First-principles data

In the lab, Ga4PAs3 (alloy, F-43m) shows a band gap of 1.72 eV (film, photoluminescence). When Ga4PAs3 in Amm2 is calculated with GGA-PBE, the calculated band gap is 0.4 eV.

We ran GW (G₀W₀@PBE) on SnSi7 in I-42m and found that its calculated band gap is 0.9 eV.